- K2Se4SrTh (P2/m, no. 10), As_Se (next to 3 K, 2 Sr and 1 Th), 1 of 16 replaced: PBEsol calculated largest gap near E_F 1.194 eV, calculated gap between the highest occupied and lowest unoccupied levels 0.103 eV
- AgSTl (Pnma, no. 62), Cu_i[0], 24-atom host supercell: r2SCAN-L calculated largest gap near E_F 0.661 eV, calculated gap between the highest occupied and lowest unoccupied levels 0.000 eV
- ordered ZrI2.5Cl0.5 (Amm2, no. 38): CAM-B3LYP (remark: doubtful) calculated largest gap near E_F 3.744 eV
- AgCNO (P21/m, no. 11), As_Ag, 1 of 8 replaced: DD-PBE0 (remark: doubtful) calculated largest gap near E_F 2.544 eV
- GaAl5As3Sb3 (P3m1), Si substituting for As (next to 3 Al and 1 Ga), 1 in 12: r2SCAN+rVV10 calculated largest gap near E_F 0.600 eV, calculated gap between the highest occupied and lowest unoccupied levels 0.000 eV
- chalcopyrite CuGaTe2, Ag_Cu, 25% Ag substitution: evGW0@r2SCAN calculated largest gap near E_F 1.129 eV, calculated gap between the highest occupied and lowest unoccupied levels 1.129 eV [expt.: undoped CuGaTe2 (I-42d): band gap 1.2 eV]
- As3Ga7P4 (Cm, no. 8), Ge_As (site 2 of 3), 1 of 9 replaced: r2SCAN+rVV10 (remark: doubtful) calculated largest gap near E_F 0.983 eV
- Cd5S4Te (I-4m2), Sb substituting for Te, 1 in 5: GAM calculated largest gap near E_F 0.449 eV, calculated gap between the highest occupied and lowest unoccupied levels 0.000 eV [expt.: CdS0.8Te0.2 (alloy): optical gap 2.0 eV (film, direct allowed transition, Tauc plot)]